crystal, symmetry, system, method, computed smallest direct gap [eV], observed
RuVAs, "F4̄3m, #216", -, DFT-HSE06, 1.950, -
HfCs₂Br₂I₄, "C2/m, #12", using the Tl₂HfBr₂I₄ cell parameters, DFT-HSE06, 3.116, -
silver tetrathiophosphate, "Pmn2₁, #31", "+1.5% (001) biaxial strain, out-of-plane dimension fixed", DFT-PBEsol, 0.903, "unstrained Ag3PS4 (Pmn21): optical gap 2.43 eV (at room temperature, by diffuse reflectance)"
MgCdSTe, Pmm2, "-4.5% biaxial strain in the (001) plane, other dimensions held", revPBE0, 2.754, -